tetragonal LaCoPO (P4/nmm), (100) surface plane, 3.9 Å thick layer by DFT-LDA -> work function φ 4.2 eV
rhombohedral CsCrSe2 (R-3m), substitutional Cl on the Se site, substitution level 1/14 by PBEsol+DMFT -> largest paramagnetic-state d-shell local moment at long times 3.625 μ_B, max. instantaneous d moment 3.778 μ_B
hexagonal Rb2NaP (P63/mmc), neutral missing Na atom, 32-atom supercell, elemental reference states by r2SCAN meta-GGA -> defect formation enthalpy ΔH_f 1.2 eV
MgAg2SnS4 (P-42m) by r2SCAN meta-GGA -> a-axis lattice constant 5.652 Å, length of lattice vector c 5.978 Å
hexagonal Au13In3 (P-6m2), substitutional Mg on the In site (site 1 of 2), substitution level 1/6 by r2SCAN meta-GGA (remark: doubtful) -> substitution energy E_sub -1.1 eV
orthorhombic BaCu2Al3 (Cmcm), substitutional Ni on the Cu site, substitution level 1/8 by r2SCAN+rVV10 -> substitution energy E_sub -0.5 eV
tetragonal Ga3BP4 (P-4m2), substitutional Hg on the Ga site (site 2 of 2), substitution level 1/12 by HSE06 hybrid DFT -> calculated gap between the highest occupied and lowest unoccupied levels 0.000 eV, maximum local spin moment 0.127 μ_B
hexagonal Ca3Au2AgIn3 (P-62m), (10-10) surface plane, 20.5 Å thick layer by vdW-DF3-opt2 (remark: doubtful) -> electronic density of states near the Fermi level (within about 0.2 eV) 0.483 states/eV per atom
cubic Ni7Ge (Fm-3m) by PBEsol+DMFT -> largest paramagnetic-state d-shell local moment at long times 0.287 μ_B, max. instantaneous d moment 1.046 μ_B
trigonal Sn6Ge5Si (P3m1) by r2SCAN meta-GGA -> electronic density of states near the Fermi level (within about 0.4 eV) 0.155 states/eV per atom
orthorhombic MgZn6Ga2 (Immm), (010) surface plane, 11.1 Å thick layer by DFT (PBEsol) -> specific surface energy 1.0 J/m^2
trigonal HfZrCN (P3m1), substitutional W on the Hf site (next to 6 C), substitution level 1/8 by HSE06 hybrid DFT -> electronic density of states near the Fermi level (within about 0.4 eV) 0.237 states/eV per atom
pyrochlore Ca2Ta2O7, substitutional Gd on the Ca site, substitution level 1/8 by DFT (PBEsol) (remark: doubtful) -> total spin magnetic moment of the cell 6.445 μ_B, maximum local spin moment 6.800 μ_B
tetragonal BeCu2Br4 (I-42m) by HSE06 hybrid DFT -> V/N 25 Å³/atom
monoclinic Cs4Re6Se13 (C2/c), substitutional Mo on the Re site (site 2 of 3), substitution level 1/12 by PET-OMat-S (machine-learned potential) -> substitution energy E_sub -0.7 eV
MoMn2Ga (Fm-3m), (110) surface, 6.2 Å film by r2SCAN meta-GGA (remark: doubtful) -> electronic density of states near the Fermi level (within about 0.2 eV) 0.613 states/eV per atom, spin polarization around the Fermi energy 16.21 %, maximum local spin moment 3.898 μ_B
Ti6VRh5 (Cmmm) by DFT (PBEsol) -> bulk modulus B 202 GPa
orthorhombic CaAg2GeS4 (I222) by HSE12s -> calculated E_g^dir 1.835 eV, hole conductivity effective mass (directional harmonic mean) 0.409 m_e
tetragonal Ta5Mo4Ni (P4/mmm), (110) surface plane, 4.5 Å thick layer by DFT (PBEsol) -> electronic density of states near the Fermi level (within about 0.2 eV) 1.105 states/eV per atom
trigonal SrBi2O6 (P-31m), substitutional Ti on the Bi site, substitution level 1/6 by MACE-MPA-0 (machine-learned potential) -> substitution energy E_sub -5.4 eV
hexagonal MgTi5 (P-6m2), (11-20) surface plane, 8.8 Å thick layer by DFT (PBEsol) -> specific surface energy 1.8 J/m^2
monoclinic ordered NiGe0.5Si0.5 (P21/m) by r2SCAN meta-GGA -> formation energy per atom -0.4 eV per atom
tetragonal La2IrNi4Sb3 (P-4m2), neutral missing Ni atom (site 1 of 3), 30-atom supercell, elemental reference states by HSE06 hybrid DFT (remark: doubtful: it includes the strain energy of another functional's geometry) -> defect formation enthalpy ΔH_f 0.5 eV
monoclinic ordered Sn0.4Ge0.6S0.2Se0.8 (Cm), substitutional Tl on the Sn site (next to 6 Se), substitution level 1/6 by WC (remark: doubtful: it includes the strain energy of another functional's geometry) -> substitution energy E_sub 0.3 eV
monoclinic HfSi3Ge3C7 (Cm) by GFN1-xTB (tight binding) -> conduction-band effective mass 0.78 m_e
monoclinic SiSe2 (P21/c), substitutional Ru on the Si site (site 2 of 2), substitution level 1/8 by HSE06 hybrid DFT (remark: doubtful: it includes the strain energy of another functional's geometry) -> substitution energy E_sub 1.9 eV
HgTe (F-43m), P substituting for Hg, 1 in 16 by mTASK -> calculated widest band gap in the vicinity of the Fermi level 0.529 eV, calculated gap between the highest occupied and lowest unoccupied levels 0.000 eV [measured: undoped HgTe (F-43m): band gap = 0 eV (a semimetal, at an unstated temperature)]
hexagonal Mo2CSi (P-6m2), (11-20) surface plane, 5.9 Å thick layer by r2SCAN+SOC -> specific surface energy 2.4 J/m^2
trigonal La2Y2Lu2O9 (P-3m1), substitutional Sc on the Y site, substitution level 1/6 by PET-OMat-S (machine-learned potential) -> substitution energy E_sub 0.5 eV
Ac2Cu2O2SeS (Imma) by DFT (PBEsol) -> conduction-band effective mass 0.44 m_e
tetragonal ScAgTe2 (P-421m), (001) surface plane, 4.6 Å thick layer by DFT-LDA -> valence band maximum below the vacuum level 5.9 eV
monoclinic CaCu3Si2Ge2O12 (C2/m) by HSE06 hybrid DFT -> formation energy per atom -1.8 eV per atom